{"compound": "La4PdPt3", "space_group": "Pmm2", "method": "DFT-r2SCAN", "computed electronic band gap Eg with SOC included [eV]": 0.00}
{"compound": "C4O4N4Cl2", "space_group": "P21/c, #14", "method": "r2SCAN+rVV10", "volume per atom [Å³/atom]": 13.7, "measured": "volume 13.96 Å³/atom (150 K, diffraction)"}
{"compound": "C42H22N8O2", "space_group": "C2, #5", "method": "r2SCAN+rVV10", "C 2p orbital occupancy per atom": 2.6, "normalized first moment of the occupied C 2p projected density of states about the VBM [eV]": -5.63, "H 1s orbital occupancy per atom": 0.6, "normalized first moment of the occupied H 1s projected density of states about the VBM [eV]": -6.24, "O 2p orbital occupancy per atom": 4.6, "normalized first moment of the occupied O 2p projected density of states about the VBM [eV]": -5.13}
{"compound": "Y3Mg3RhPdCu", "space_group": "P-6", "method": "DFT-r2SCAN", "ρλ along the worst axis [×10⁻¹⁶ Ω m²]": 30.2}
{"compound": "ScAlGe2", "space_group": "P4/mmm", "method": "DFT-r2SCAN", "ρλ along the worst axis [×10⁻¹⁶ Ω m²]": 9.60}
{"compound": "Cs2PaUO6", "space_group": "Fm-3m", "method": "DFT-r2SCAN", "separation of the two highest valence bands in the VBM spin channel [eV]": 1.36, "energy distance to the opposite-spin VBM [eV]": 1.34}
{"compound": "MoP3O9 (molybdenum(III) metaphosphate)", "space_group": "Cc, #9", "method": "DFT-HSE06", "computed smallest valence-to-conduction band separation at the same k-point [eV]": 4.64}
{"compound": "CaIrSi2", "space_group": "Cmcm, #63", "method": "DFT-r2SCAN", "ρλ along the worst axis [×10⁻¹⁶ Ω m²]": 23.8}